DFT results

We ran r²SCAN on η-Ti4Cu2O and found that its volume is 13.2 Å³/atom. As measured, it has a volume of 13.35 Å³/atom (diffraction).
When CrB-type ZrSi is calculated with GGA-PBEsol, the volume is 17.2 Å³/atom. As measured, it has a volume of 17.49 Å³/atom (diffraction).
We ran r2SCAN+rVV10 on MgHf6B8C3 (P-3m1) and found that its volume is 10.7 Å³/atom.
When Ta2Nb4SnC2P3 (P-6m2) is calculated with r²SCAN, the volume is 15.1 Å³/atom.